Computed values

AuCuMn2Sb2 [Cm], +1% uniaxial strain along [001] by GGA-PBE => density of states within about 0.4 eV of the Fermi energy 0.353 states/eV per atom, highest spin magnetic moment among all atomic sites 4.065 μ_B, E(ε) − E(0) 0.312 meV per atom, stress along the uniaxial loading direction (positive for tension) 0.523 GPa
GaBN2 [Pmm2], at 1.5 GPa by DFT-LDA => volume per atom 10.5 Å3/atom
HfZrGe2O8 [Cm] by SevenNet-l3i5 (machine-learned potential) => VRH shear modulus G 51.84 GPa, Young's modulus (Voigt–Reuss–Hill average) 140.6 GPa, isotropic Poisson ratio (VRH) 0.356, longitudinal wave velocity of the polycrystalline aggregate 6.355 km s⁻¹, polycrystalline transverse sound velocity 3.004 km s⁻¹, θ_D^el 427.1 K
InGaAlAs3 [Imm2] by PW91 => electron effective mass m* 0.04 m_0
BaFe2PbO6 [P4/mmm] by PET-OMat-S (machine-learned potential) => volume per atom 12.6 Å3/atom
FePdNiPt [P4/mmm] by MACE-MPA-0 (machine-learned potential) => volume per atom 13.8 Å3/atom
CaZn2Sb2 [P-3m1], at 4 GPa by PET-OMat-S (machine-learned potential) => volume per atom 24.2 Å3/atom; vs observed: CaZn2Sb2 (P-3m1) at ambient pressure: volume = 25.50 Å³/atom (diffraction)
ordered Ge0.2Si0.8C [R3m], +3% biaxial strain in the (0001) plane by r²SCAN => computed minimum vertical band gap 3.420 eV
hcp Ag, +1.2% biaxial strain in the (10-10) plane by EAM (force field) => lowest optical-branch frequency at the BZ center (negative for an imaginary mode) 71.29 cm-1
CdMg3S3Se [P3m1] by GGA-PBEsol => C13 40.20 GPa, C33 87.27 GPa, C44 15.01 GPa, isotropic Poisson ratio (VRH) 0.363, longitudinal wave velocity of the polycrystalline aggregate 5.027 km s⁻¹, polycrystalline transverse sound velocity 2.332 km s⁻¹
ordered Hf0.4Zr0.6N [R-3m], +3% biaxial strain in the (0001) plane by GGA-PBE => length of lattice vector a 3.330 angstrom, c-axis length 38.67 angstrom, crystal density 9.400 g cm⁻³, average nearest-neighbor distance 2.301 angstrom, shortest center-to-vertex distance in the Zr coordination polyhedron 2.318 angstrom, longest Zr–X distance (X = first-shell neighbor) 2.347 angstrom
InYAl2N4 [P-42m] by GGA-PBE => length of lattice vector a 4.718 angstrom, c-axis length 4.900 angstrom, crystal density 4.777 g cm⁻³, average nearest-neighbor distance 2.014 angstrom, shortest center-to-vertex distance in the Al coordination polyhedron 1.952 angstrom, longest Al–X distance (X = first-shell neighbor) 1.952 angstrom